Calculated properties

Crystal	Space group	System	Method	Remark	V/N [A^3/atom]	measured
SrSb2	P2_1/m	-	r2SCAN+rVV10	-	31.8	-
Mn0.25Ni0.75O	Fm-3m	random solid solution	r2SCAN+U	-	9.6	-
Hf0.5Zr0.5O2	Pbca	random alloy	r²SCAN	-	11.2	-
ZrTiGe2Te2	P4mm	-	r2SCAN+rVV10	-	21.9	-
W0.143Pt0.857Se2	P-3m1	random solid solution	r2SCAN+rVV10	-	21.8	-
Bi4Ru2O11	P-1	-	r²SCAN	-	13.9	-
Pt2Si2.25Sn0.75	P6_3/mmc	random solid solution	r²SCAN	The cell didn't keep the structure that is given, since its atoms lie 0.34 Å (rms) from their sites, so its values are those of a distorted form	17.5	-
Ag4(SO4)Te	P2_13	-	r²SCAN	-	16.7	-
Ba0.35Sr0.65MoO4	I41/a	random alloy	r²SCAN	-	15.4	-
tetragonal perovskite lead titanate	-	-	r²SCAN	-	13.2	volume = 12.63 Å³/atom (diffraction)
Pd0.75Pt0.25S	P4_2/m	random solid solution	r²SCAN	-	17.4	-
TaRu0.5Fe0.5P	Pnma	random solid solution	r²SCAN	-	13.2	-
B2 CoGa	Pm-3m	-	r²SCAN	-	11.7	volume = 11.98 Å³/atom (diffraction)
LiEu4B3N6	Im-3m	-	r²SCAN	-	14.0	volume = 14.62 Å³/atom (diffraction)
ordered Hf0.5Ti0.5N	I4_1/amd	-	r²SCAN	-	10.7	-
Hf2Ge0.5Ni0.5	I4/mcm	random solid solution	r²SCAN	-	18.6	-
Sc0.367Al0.633N	P6_3mc	random solid solution	r²SCAN	-	11.7	-
B0.067Al0.933N	P6_3mc	random solid solution	r²SCAN	-	10.1	-
Eu2Co(SO4)2(TeO3)2	P-1	-	r²SCAN	-	13.9	-
cubic SrVO3	Pm-3m	-	r2SCAN+U	-	11.4	volume = 11.33 Å³/atom (diffraction)
GdAl0.75V0.25O3	Pnma	random solid solution	r2SCAN+U	-	10.7	-
zinc orthotitanate	P4_322	-	r²SCAN	-	10.8	volume = 10.81 Å³/atom (diffraction)
Ba2MgPt	R3m	-	r2SCAN+rVV10	-	39.1	-
Ti6C2O	P4_2/mnm	-	r²SCAN	-	12.8	-
BaSr2O3	Immm	-	r²SCAN	-	18.5	-
Ni0.125Mg0.875S	Fm-3m	random solid solution	r²SCAN	-	17.2	-
Ba3VPO8	R-3m	random solid solution	r²SCAN	-	15.3	-
Co21Ga1.5Cr0.5B6	Fm-3m	random solid solution	r²SCAN	-	9.7	-
Sc0.25Bi0.75VO4	I41/amd	random alloy	r²SCAN	-	13.7	-
Cu3As0.125Sb0.875Se4	I-42m	random solid solution	r²SCAN	-	22.5	-
tristrontium aluminate	I4/mmm	-	r²SCAN	-	12.9	-
RbPuH2Br8	P-1	-	r2SCAN+rVV10	-	29.9	-